Calculated properties

vdW-DF3-opt1 run on hexagonal WSi2 (P6222) finished: atomic volume = 13.5 Å³/atom; vs measured: WSi2 (I4/mmm): volume = 13.48 Å³/atom (diffraction)